First-principles data

r2SCAN gives hexagonal RuZrSi (P-62m) (+3% uniaxial strain along [11-20]) a calculated bandgap energy of 0.0 eV. Experiment gives unstrained RuZrSi (Fe2P type, P-62m) a band gap of 0 eV (a metal, no gap).
HSE06+D3 predicts that rhombohedral CaPS3 (R-3) has an atomic volume of 24 Å³/atom.
MACE-MPA-0 (machine-learned potential) gives monoclinic Pb11SnCu2Ni6 (Pm) (remark: without LO-TO splitting) a highest Γ-point phonon frequency of 177 cm^-1.
CHGNet 0.3.0 (machine-learned potential) gives monoclinic ZnCdMg2S4 (Cm) (at 3 GPa) an atomic volume of 22 Å³/atom.
PBEsol gives monoclinic Ag2Mn2AsS6 (C2/m) (spins ferromagnetic) a lattice constant a of 5.945 Å, a cell length b of 10.02 Å, a cell length c of 7.154 Å, a D_calc of 4.696 g/cm³, an average nearest-neighbor distance ⟨dNN⟩ of 2.291 Å and a conventional unit-cell parameter β of 100.1 deg.
PBEsol gives Zr6RuCd2 (P-62m) (remark: without LO-TO splitting) a highest Γ-point phonon frequency of 196 cm^-1.
HSE06 predicts that hexagonal In3AuPt2La3 (P-62m) has a lowest ω_opt(Γ) (< 0 if imaginary) of 65.02 cm^-1.
r2SCAN+rVV10 predicts that tetragonal Ge2Sn3ZnO6 (P4mm) has a D_calc of 5.852 g/cm³, an average nearest-neighbor distance ⟨dNN⟩ of 2.090 Å, a lattice constant a of 3.738 Å, a cell length c of 13.46 Å and a mean bond length between the Ge site and its 4 nearest neighbours of 2.095 Å.
revPBE0 predicts that trigonal ordered ZnSe0.375Te0.625 (P3m1) has a calculated Eg (direct) of 2.260 eV.
AM05 predicts that tetragonal WK4O5 (I4) has an atomic volume of 18 Å³/atom.
AM05 gives alpha-WO3 (P4/nmm) an atomic volume of 14 Å³/atom. Measurements on it find a volume of 13.83 Å³/atom (diffraction).
PBEsol gives akimotoite (MgSiO3) (R-3) a me* of 0.39 m₀.